In experiments on Pd3P2S8 (P-3m1), the volume is 22.54 Å³/atom (diffraction). Within r2SCAN+rVV10, Pd3P2S8 (P-3m1) is found to have a volume of 22.8 Å³/atom. Ag₈Ga₇BO₁₆ (C2/m) was studied in r2SCANh, where its magnetic moment equals 0.00 μB/atom.